With r²SCAN+U, we obtain for the potassium silver copper fluoride K3AgCu2F9 in P-1 a largest spin moment within a sphere of 0.80 μB.

With r²SCAN+U+rVV10, we obtain for the potassium manganese chloride K4Mn3Cl10 in I4/mmm a largest spin moment within a sphere of 4.43 μB.

With r²SCAN, we obtain for the strontium iron silicide SrFe2Si2 in Fddd a largest spin moment within a sphere of 1.91 μB and a best other order less best altermagnet of -3.6 meV per magnetic atom.

With r²SCAN, we obtain for Nb2O(PO4)2 in Cmce a largest spin moment within a sphere of 0.44 μB and a best other order less best altermagnet of -21 meV per magnetic atom.

With r²SCAN+rVV10, we obtain for the strontium scandium phosphide Sr2ScP2 in Ibam a largest spin moment within a sphere of 0.39 μB.

With r²SCAN+U+rVV10, we obtain for MnSnGe2Br8 in P-1 a largest spin moment within a sphere of 4.53 μB.

Calculations on the vanadium sulfide V5S8 in C2/m with r²SCAN yield a largest spin moment within a sphere of 1.77 μB. When V5S8 (C2/m) is measured, the ordered moment is 1.5 μB (for V, neutron diffraction).

Calculations on Ca3Y in P-6m2 with r²SCAN yield a largest spin moment within a sphere of 0.27 μB.

With r²SCAN, we obtain for CrNi2Zn in P4/mmm a largest spin moment within a sphere of 2.60 μB.

Calculations on CaAg(SO4)2 in P-1 with r²SCAN yield a largest spin moment within a sphere of 0.45 μB.

Calculations on KNi(SO4)2 in P-3 with r²SCAN+U yield a largest spin moment within a sphere of 1.40 μB.

With r²SCAN, we obtain for Co9S8 in Fm-3m a largest spin moment within a sphere of 0.29 μB.

Calculations on Fe4(PO4)3(OH)3 in C2/c with r²SCAN+U yield a largest spin moment within a sphere of 3.97 μB, a mean spin splitting in the top 1 eV of filled states of 0.023 eV, a mean spin splitting in the bottom 1 eV of empty states of 0.007 eV and a best other order less best altermagnet of 1.5 meV per magnetic atom.

With r²SCAN, we obtain for CrSbSe2 in R-3m a largest spin moment within a sphere of 2.85 μB.

With r²SCAN+U, we obtain for Cu2ZnTeO6 in C2/c a largest spin moment within a sphere of 0.68 μB, a mean spin splitting in the top 1 eV of filled states of 0.050 eV, a mean spin splitting in the bottom 1 eV of empty states of 0.060 eV and a best other order less best altermagnet of 0.0 meV per magnetic atom.

Calculations on the Ni-Rh compound Ni2Rh7 in P-31m with r²SCAN yield a largest spin moment within a sphere of 1.01 μB.

With r²SCAN, we obtain for Rb2NaCrH6 in Fm-3m a largest spin moment within a sphere of 2.22 μB.

Calculations on Mn3ZnCN in P-3m1 with r²SCAN yield a largest spin moment within a sphere of 3.14 μB.

Calculations on the Sc-Mg compound Sc5Mg in Cm with r²SCAN yield a largest spin moment within a sphere of 0.45 μB.

With r²SCAN+rVV10, we obtain for Gd2H2Br3Cl in P3m1 a largest spin moment within a sphere of 6.85 μB.

Calculations on the gadolinium rhenium oxide Gd2ReO5 in P4/n with r²SCAN yield a largest spin moment within a sphere of 6.85 μB and a best other order less best altermagnet of -0.3 meV per magnetic atom.

Calculations on the manganese gallium tin carbide Mn4GaSnC2 in P-6m2 with r²SCAN yield a largest spin moment within a sphere of 2.55 μB and a best other order less best altermagnet of -36 meV per magnetic atom.

Calculations on the Th-Co compound ThCo3 in R-3m with r²SCAN yield a largest spin moment within a sphere of 1.54 μB.

With r²SCAN, we obtain for Gd2Mo4O15 in P-1 a largest spin moment within a sphere of 6.88 μB.

Calculations on the rubidium thallium neptunium selenide RbTlNpSe3 in P21/m with r²SCAN+rVV10 yield a largest spin moment within a sphere of 3.03 μB.

With r²SCAN, we obtain for the lead mercury neptunium oxide Pb2HgNpO8 in Cmmm a largest spin moment within a sphere of 1.00 μB.

With r²SCAN, we obtain for the calcium cobalt palladium silicide CaCoPdSi2 in I-4m2 a largest spin moment within a sphere of 1.24 μB.

Calculations on Sr2ScMoO6 in C2/m with r²SCAN+U yield a largest spin moment within a sphere of 0.51 μB.

Calculations on the iron ruthenium phosphide FeRu6P4 in P-6m2 with r²SCAN yield a largest spin moment within a sphere of 3.50 μB.

With r²SCAN+rVV10, we obtain for TaNb2Se4S2 in Cm a largest spin moment within a sphere of 0.51 μB.

With r²SCAN, we obtain for Cr6BC3 in Amm2 a largest spin moment within a sphere of 1.18 μB.

With r²SCAN+rVV10, we obtain for NbI3 in C2/m a largest spin moment within a sphere of 1.14 μB.